Calculated properties

Within PBEsol, alpha-calcium fluoride (under biaxial strain of +2% in the (001) plane, other dimensions fixed) is found to have an energy relative to the unstrained cell of 5.535 meV/atom and a mean in-plane stress, positive in tension of 3.914 GPa. Within PET-OMat-S (machine-learned potential), ordered Ga$_{0.5}$Al$_{0.5}$N (space group #156) (P3m1 atomic arrangement with 17% mixed pairs) is found to have an energy relative to the P3m1 order with 33% unlike pairs of -0.419 meV/atom. PtTiSi (space group #62) (-2.4% isotropic strain within the (100) plane) was studied in PBE, where its volume equals 15 Å³/atom. Within PBE+U, Ni$_2$Cs$_3$O$_4$ (space group #22) is found to have a largest spin moment on one atom of 1.830 μB. Within PBEsol, zirconium dodecaboride (ZrB$_{12}$) (space group #225) is found to have a volume of 8 Å³/atom. In experiments on it, the volume is 7.81 Å³/atom (140 K, diffraction). PtNb$_3$Si$_4$ (space group #6) was studied in MACE-MPA-0 (machine-learned potential), where its volume equals 15 Å³/atom. A two-dimensional (2D) nanosheet of platinum disulfide (PtS$_2$) was studied in PBE, where its computed band gap equals 1.7 eV. Within SevenNet-0 (machine-learned potential), ordered Ta$_{0.75}$Nb$_{0.25}$N (space group #5) (applied [010]–[100] shear of +2.25%) is found to have an energy relative to the unstrained cell of 2.350 meV/atom and a shear stress of 3.023 GPa. Within WC, α-Al2O3 (space group R-3c) is found to have a computed smallest direct gap of 6.042 eV. In experiments on it, the band gap is 9.1 eV (corundum, 300 K, normal-incidence specular reflectance). Within rVV10, MnPS3 (space group C2/m) (remark: not the ground state) is found to have a magnetic moment of 1.0 μB/atom. α-alane (aluminum hydride) was studied in PBE, where its computed smallest direct gap equals 2.149 eV. In the lab, AlH3 (R-3c) shows an optical gap of 3.72 eV (powder, UV-vis diffuse reflectance absorption edge). ordered Ge$_{0.5}$Si$_{0.5}$O$_2$ (space group #5) ([001] axis strained by +4.5%, remaining dimensions unchanged) was studied in HSE06@PBE, where its computed smallest direct gap equals 6.260 eV. Re$_3$Mo (space group #25) was studied in LDA, where its density of states within about 0.2 eV of the Fermi level equals 1.045 states/eV per atom and its mean Fermi velocity equals 4.106 10⁵ m/s. Within PBE0@PBE, Ga₂AsBr (space group R3m, #160) (under biaxial strain of +1% in the (0001) plane) (remark: doubtful: the step to a band edge, which was taken from another method's bands, may not hold here) is found to have a computed smallest direct gap of 2.353 eV. Within PBE, Mo$_6$WNb (space group #47) ([100] axis strained by +3.6%, remaining dimensions unchanged) is found to have a density of states within about 0.2 eV of the Fermi level of 0.545 states/eV per atom and a uniaxial stress, positive in tension of 14.55 GPa. Within LDA, MoSSe (space group P-6m2) (at 1 GPa) is found to have a lowest optical phonon at the zone centre (negative if imaginary) of 36.17 cm⁻¹. Ge$_5$Si$_7$ (space group #8) was studied in LDA (remark: doubtful), where its electron effective mass equals 0.28 m_e. Within PBE, CsLiH4SO5 (space group Cm) (+3% biaxial strain in the (001) plane) is found to have a static dielectric constant of 7. Within HSE06, BiVSe4 (space group P-6m2) (+1.5% biaxial strain in the (0001) plane) is found to have a computed band gap of 0.0 eV. Within HSE06, cubic rubidium tin iodide is found to have a computed band gap of 0.7 eV. Al$_5$InP$_6$ (space group #25) (at the lattice parameters of InAl$_5$As$_6$) was studied in PBEsol, where its transverse speed of sound in a polycrystal equals 4.010 km/s and its elastic Debye temperature equals 458.4 K. Within r2SCAN, Pb$_4$InTe$_5$ (space group #139) ([100] axis strained by -3%, remaining dimensions unchanged) (remark: doubtful: the k-mesh, or the interpolation on it, may be too coarse) is found to have a density of states within about 0.2 eV of the Fermi level of 0.132 states/eV per atom. SnCdO$_2$ (space group #99) was studied in LDA, where its electron effective mass equals 0.35 m_e. Ge3N4 (space group I-43d) was studied in rVV10 (remark: doubtful: it includes the strain energy of another functional's geometry), where its formation energy equals 0.1 eV/atom. Experiment gives Ge3N4 (phase not stated) a formation enthalpy of -65.3 kJ/mol, or -0.0967 eV/atom (298 K).